Computed values

Q: What does PBEsol give for LuInF4 (C2/c) (remark: without LO-TO splitting)?
A: The highest optical phonon frequency at Γ is 544 1/cm.

Task: estimate the PET-MAD-S 1.6 (machine-learned potential) result for CuLiBa2 (P4/mmm, tetragonal) (remark: without LO-TO splitting).
Answer: highest optical phonon frequency at Γ 220 1/cm

Task: estimate the r2SCAN result for HfBaAs2O8 (C2/m, monoclinic) (at 16 GPa) (remark: without LO-TO splitting).
Answer: highest optical phonon frequency at Γ 969 1/cm

Task: estimate the PBEsol result for ordered Ta1.5Nb0.5WCu (Pmm2, orthorhombic) (remark: without LO-TO splitting).
Answer: highest optical phonon frequency at Γ 227 1/cm

Q: What does r2SCAN+D3(BJ) give for SiN2 (Pa-3) (-1% uniaxial strain along [111]) (remark: without LO-TO splitting)?
A: The highest optical phonon frequency at Γ is 1047 1/cm.

Q: What does HISS give for Sn2Ag (Fm-3m, cubic) (constrained to the CuSn2 lattice) (remark: without LO-TO splitting)?
A: The highest optical phonon frequency at Γ is 156 1/cm.

Q: What does PBEsol give for zinc-blende InSb (F-43m) (+2.4% uniaxial strain along [110]) (remark: without LO-TO splitting)?
A: The highest optical phonon frequency at Γ is 174 1/cm.
Experimentally, unstrained InSb (zinc blende, F-43m) has a highest zone-centre phonon of 180 cm⁻¹ (Raman spectroscopy).

Q: What does AM05 give for InPb (P4/mmm) (remark: without LO-TO splitting)?
A: The highest optical phonon frequency at Γ is 89 1/cm.

Q: What does LDA give for Li2RbF3 (I4/mmm, tetragonal) (remark: without LO-TO splitting)?
A: The highest optical phonon frequency at Γ is 525 1/cm.

Task: estimate the PET-OMat-S+D3(BJ) (machine-learned potential) result for ordered Mg0.5Cd0.25Zn0.25O (P-4m2, tetragonal) (remark: without LO-TO splitting).
Answer: highest optical phonon frequency at Γ 611 1/cm

Task: estimate the r2SCAN result for Pd3NiNb4Ta4 (I4mm, tetragonal) (remark: without LO-TO splitting).
Answer: highest optical phonon frequency at Γ 254 1/cm

Q: What does HSE06 give for ordered AgSn0.5Ge0.5Br3 (R3, rhombohedral) (uniaxially strained by -4.5% along [0001]) (remark: without LO-TO splitting)?
A: The highest optical phonon frequency at Γ is 206 1/cm.